DFT results

Ir2GeSi (No. 4)
functional: GGA-PBE
average nearest-neighbor distance at the 13-coordinate Ir site: 2.793 Å

TiZrO4 (No. 166), at 20 GPa
functional: PET-OMat-S (machine-learned potential)
atomic volume: 9.6 Å3/atom

demicheleite-(Br) (BiSBr) (Pnma), -2.4% uniaxial strain along [001]
functional: PBE+D3(BJ)
hole effective mass (harmonic mean over directions): 0.851 m0
strain energy Es: 1.218 meV/atom
uniaxial stress σ (positive in tension): -0.577 GPa

TiW (No. 221), (001) biaxial strain, ε = -1%
functional: PW91
N(E) within ~0.2 eV of EF: 1.684 states/eV per atom
Fermi-surface average of vF: 4.398 10⁵ m/s
strain energy Es: 1.423 meV/atom
⟨σ∥⟩ (tension positive): -1.623 GPa

Cu2InGaO4 (No. 164)
functional: GGA-PBE
compression modulus: 130 GPa

AlTaO4 (C2/m)
functional: HSE06@PBE
calculated band-gap energy: 5.98 eV

La2Ni3Si6 (Cmcm)
functional: GGA-PBE
atomic volume: 17.5 Å3/atom

Zn2GeHfO6 (No. 146), (0001) biaxial strain, ε = +1.6%
functional: GGA-PBEsol
a-axis length: 5.256 Å
c: 13.59 Å
calculated density: 7.321 g/cm3
average nearest-neighbour interatomic distance: 1.963 Å
min. Zn–1NN distance: 2.009 Å
first-shell Zn bond distance (max.): 2.252 Å

AlAg (No. 221)
functional: EAM (force field)
atomic volume: 17.9 Å3/atom
measured: AlAg (R-3m): volume 17.18 Å³/atom (diffraction)

Li6SiWSe8 (No. 111)
functional: GGA-PBE
formation energy per atom: -0.84 eV per atom

wurtzite magnesium telluride
functional: HSEsol
calculated band-gap energy: 3.17 eV
measured: band gap 3.49 eV (β, wurtzite, direct)

MoReS4 (No. 164), at 0.5 GPa
functional: PBE+D3(BJ)
a-axis length: 3.132 Å
c: 23.75 Å
calculated density: 6.756 g/cm3
average nearest-neighbour interatomic distance: 2.394 Å
min. Re–1NN distance: 2.381 Å
first-shell Re bond distance (max.): 2.413 Å

K2ClBr (No. 166)
functional: vdW-DF2
atomic volume: 34.9 Å3/atom

IrAl2 (No. 140), fixed IrCo2 cell
functional: GGA-PBE
average nearest-neighbour interatomic distance: 2.486 Å
average nearest-neighbor distance at the 5-coordinate Al site: 2.503 Å

Pb4ZrO6 (No. 167)
functional: HSEsol
calculated smallest direct gap: 2.388 eV

Sn2Pt2S7Se (No. 8), +3% axial strain along [100] at fixed cross-section
functional: r2SCAN+D3(BJ)
hole effective mass (harmonic mean over directions): 1.183 m0
strain energy Es: 1.716 meV/atom
uniaxial stress σ (positive in tension): 0.900 GPa